Simulation summary

GGA-PBEsol gives ZnLa (space group Pm3̄m) (in the YZn lattice) a bulk modulus of 89 GPa.

r²SCAN predicts that Al₂InPAs₂ (space group I4̄m2) (ε_biax = +1.5% in the (001) plane, all other strains zero) has a hole mass (harmonic mean over directions) of 0.239 m_e.

DFT-LDA gives SnSi5 (space group I-4m2) (+1.5% biaxial strain in the (001) plane) a volume of 22 Å³ per atom.

GGA-PBEsol predicts that K2CuBr4 (space group P4/mmm) has a spin polarisation near the Fermi level of 11.87 %, a shear modulus (Hill average) of 6.73 GPa, a Young's modulus (Hill average) of 16.80 GPa, an elastic constant C11 of 21.14 GPa, an elastic constant C12 of 4.23 GPa and an elastic constant C13 of 6.97 GPa.

GGA-PBE gives ZnO (space group F-43m) (at 4 GPa) a calculated smallest direct gap of 0.725 eV. As measured, ZnO (zinc blende, F-43m) at ambient pressure has a band gap of 3.27 eV.

r²SCAN predicts that LaNi2P2 (space group I4/mmm) has a calculated band gap of 0.0 eV. Experimentally, it has a band gap of 0 eV (metallic, no gap).

GGA-PBEsol predicts that rock-salt NbC (space group Fm-3m) (+1.2% uniaxial strain along [110]) (remark: without LO-TO splitting) has a highest zone-center phonon of 546 cm⁻¹. In experiments on unstrained NbC (Fm-3m), the zone-centre TO phonon is 17 THz (zone-centre optical mode, TO and LO not distinguished).

r2SCAN+SOC gives Hf2CuAl (space group Fm-3m) (remark: doubtful) a density of states within about 0.2 eV of the Fermi level of 0.353 states/eV per atom.

GFN1-xTB (tight binding) predicts that SnGeSi₄ (space group I4̄m2) has a lowest optical phonon at the zone centre (negative if imaginary) of 56.05 cm⁻¹.

GGA-PBEsol gives CuNi (space group I4₁/amd) (remark: doubtful) a density of states within about 0.2 eV of the Fermi level of 1.114 states/eV per atom.

PBE+D3(BJ) predicts that 1T-tin disulfide ((0001) in-plane biaxial strain of -1%) has a volume of 22 Å³ per atom.

GGA-PBEsol predicts that VZrN (space group P4/nmm) has a lowest optical phonon at the zone centre (negative if imaginary) of 175.5 cm⁻¹, a resistivity from phonons at 300 K (in the basal plane) of 13.21 μΩ cm, a resistivity from phonons at 300 K (along c) of 17.66 μΩ cm, an electron-phonon coupling constant λ of 0.332 and an electrons' mean free path at 300 K of 8.986 nm.

BKS (force field) gives beta-cristobalite silica (space group I4̄2d) ((001) in-plane biaxial strain of +0.75%) (remark: doubtful) an energy relative to the unstrained cell of 0.824 meV/atom and a mean in-plane stress, positive in tension of 1.038 GPa.

GGA-PBEsol predicts that HfZr₃N₄ (space group Cmmm) (in the Zr₃TiN₄ lattice) has a mean distance to the nearest neighbour of 2.226 Å and a mean distance from the Hf site to its 6 nearest neighbours of 2.214 Å.

MACE-MPA-0 (machine-learned potential) gives B2 LuAu (space group Pm-3m) a volume of 22 Å³ per atom. In the lab, LuAu (Pm-3m) shows a volume of 21.35 Å³/atom (diffraction).

PET-MAD-S 1.6 (machine-learned potential) predicts that Hf2TiC3 (space group P-3m1) has a bulk modulus of 222 GPa.

HSE06@PBE predicts that B1 magnesium oxide has a calculated band gap of 6.5 eV. In experiments on it, the band gap is 7.5 eV (cubic).

GGA-PBEsol gives Nb₂TaCN₂ (space group P6̄m2) a volume of 11 Å³ per atom.

DFT-LDA gives zinc-blende gallium antimonide a volume of 28 Å³ per atom.

GGA-PBEsol predicts that AlInP₂ (space group P4̄m2) (in the GaAlP₂ lattice) has a calculated smallest direct gap of 1.132 eV. As measured, Al0.5In0.5P (alloy, F-43m) has a smallest direct gap of 2.61 eV (film, 6e+17 carriers per cm³, p-type cladding layer in laser structure, photoreflectance).

PET-OMAD-S (machine-learned potential) gives delafossite CuLaO₂ a shear modulus (Hill average) of 17.41 GPa, a Young's modulus (Hill average) of 49.72 GPa, an elastic constant C11 of 147.3 GPa, an elastic constant C12 of 108.0 GPa, an elastic constant C13 of 83.90 GPa and an elastic constant C33 of 190.5 GPa.

DFT-LDA gives Ti2ZrC3 (space group I4/mmm) a density of states within about 0.2 eV of the Fermi level of 0.134 states/eV per atom.

GGA-PBEsol gives ScIn₂N₃ (space group P3̄m1) a density of 7.238 g/cm³, a mean distance to the nearest neighbour of 2.284 Å, a lattice constant a of 3.263 Å, a lattice constant c of 7.878 Å and a mean distance from the Sc site to its 6 nearest neighbours of 2.249 Å.

GGA-PBEsol gives antifluorite lithium selenide a lattice constant a of 5.947 Å, a density of 2.932 g/cm³, a mean distance to the nearest neighbour of 2.575 Å and a mean distance from Se to its 8 nearest neighbours of 2.575 Å. Experiment gives Li2Se (Fm-3m) a = 6.005 Å (antifluorite) and a density of 2.91 g/cm³.

GGA-PBE gives Ga₆Y (space group Pm3̄m) (remark: doubtful) a density of states within about 0.2 eV of the Fermi level of 0.622 states/eV per atom.

HSE predicts that SnSi3 (space group P-4m2) (-0.75% biaxial strain in the (001) plane) has a calculated band gap of 0.7 eV.

PBE+D3 predicts that NaCl-type lanthanum antimonide ((001) in-plane biaxial strain of -2%) has a resistivity times mean free path, ρλ (along c) of 90.65 10⁻¹⁶ Ω m².

PET-OMAD-S (machine-learned potential) predicts that wurtzite indium antimonide (space group P6₃mc) (Cmc2₁ starting structure) has a transverse speed of sound in a polycrystal of 1.843 km/s and an elastic Debye temperature of 188.4 K. Experimentally, InSb (F-43m) has a transverse speed of sound of 1.91 km/s (293 K). Experimentally, InSb (phase not stated) has a Debye temperature of 205 K (listed as high-temperature value).

GGA-PBEsol predicts that Al₄OsNi₃ (space group Im3̄m) has a formation energy of -0.6 eV per atom.

DFT-LDA gives 3C-gallium phosphide ((001) in-plane biaxial strain of -0.5%) an electron effective mass of 0.31 electron masses. Experiment gives unstrained GaP (F-43m) an electron mass of 0.35 m_e (298 K).

GW (G0W0@PBEsol) gives calcium fluoride (space group Fm3̄m) ((001) in-plane biaxial strain of +3%) a calculated band gap of 10.2 eV. Measurements on unstrained CaF2 (Fm-3m) find a band gap of 12.1 eV (bulk).

GGA-PBEsol gives hexagonal titanium diboride ((0001) in-plane biaxial strain of +2%) (remark: doubtful) a resistivity from phonons at 300 K (in the basal plane) of 6.881 μΩ cm, a resistivity from phonons at 300 K (along c) of 7.710 μΩ cm and an electron-phonon coupling constant λ of 0.093. Measurements on unstrained TiB2 (P6/mmm) find a resistivity of 7 μΩ cm and a resistivity of 6.5 μΩ cm (single crystal, along c, 293 K).